crystal  symmetry  system  observed  functional  remark  volume per atom [A^3/atom]
Cu3VS3Te  R3m  -  -  LDA+U  -  19.9
orthorhombic ZrB  Cmcm  -  -  PBEsol  -  13.2
rhombohedral AuZn$_2$Ga  R3m  -  -  HSE06  -  17.8
orthorhombic NiCuIn  Amm2  -  -  OFR2  -  15.8
orthorhombic SnSi$_3$  Pmma  -3% uniaxial deformation along [001]  -  r²SCAN  -  23.0
TiCu3  Pmmn  -1% uniaxial strain along [100]  -  EAM (force field)  -  13.2
8H-ZnS  -  3 GPa  ZnS (8-layer polytype, P63mc) at ambient pressure: volume = 19.71 Å³/atom (diffraction)  r²SCAN  -  18.9
monoclinic Ag$_2$B$_2$STe$_2$Se  C2  -  -  PET-MAD-S 1.6 (machine-learned potential)  -  20.7
wurtzite ZnSe  -  ε$_{biax}$ = -3% in the (10-10) plane  unstrained ZnSe (P63mc): volume = 22.39 Å³/atom (diffraction)  WC  -  22.3
orthorhombic TaV$_2$W$_3$  Amm2  -  -  r²SCAN+SOC  -  15.3
monoclinic CuCdAlTe$_3$  Cm  -  -  r²SCAN  -  29.8
Sr4SiGeO8  F222  -  -  r²SCAN  -  15.6
tetragonal YSbOS$_2$  P4/nmm  -  -  LDA  -  19.4
orthorhombic Ge$_5$Si$_3$  Amm2  -  -  PET-OMAD-S (machine-learned potential)  -  21.6
orthorhombic Al$_3$P$_2$As  C222  -  -  PBEsol  -  21.2
tetragonal Co$_2$Ni$_3$Ag  P4/mmm  ε$_{biax}$ = +0.75% in the (001) plane  -  SevenNet-0 (machine-learned potential)  -  12.2
trigonal Hf$_3$MnP$_4$  P3m1  -  -  SevenNet-l3i5 (machine-learned potential)  -  16.6
rhombohedral BaNi$_2$Si  R-3m  -  -  LDA  -  18.6
CsGeSbBr6  P312  -  -  r²SCAN+D3(BJ)  -  40.2
rhombohedral Cd$_2$Fe$_3$Si  R-3m  -  -  HISS  -  15.5
orthorhombic EuMg$_2$Au  Cmcm  -  -  HSEsol  -  24.8
chalcopyrite MgSiP$_2$  I-42d  -  volume = 20.65 Å³/atom (diffraction)  r²SCAN  -  20.8
Fe5Al4Si  P4/mmm  +3% biaxial strain in the (110) plane  -  HSE06  doubtful: the cell isn't fully relaxed  12.4
PtSi4C4Sn  P3m1  -  -  HSE06  -  12.6
triclinic Ti$_3$PtS$_4$Se$_2$Te$_2$  P1  -  -  HSE06+D3(BJ)  -  20.2
orthorhombic La$_2$CuSi  Pmmm  -  -  PBEsol  -  23.6
rhombohedral SnGe  R-3m  1 GPa  -  PBEsol  -  28.2
monoclinic Cs$_2$NaLiZn$_2$O$_4$  Cm  -  -  MACE-MPA-0 (machine-learned potential)  -  17.3
tetragonal MgZnSe$_2$  I-42d  -  -  BEEF-vdW  -  25.6
tetragonal HfTiO$_4$  I4$_1$/amd  -  -  PBEsol  -  12.0
Cd3HgSTe3  P3m1  -0.5% uniaxial strain along [11-20]  -  PET-MAD-S 1.6 (machine-learned potential)  -  32.6
rhombohedral Cd$_4$ZnSTe$_4$  R3m  -  -  PBEsol+D3  -  30.6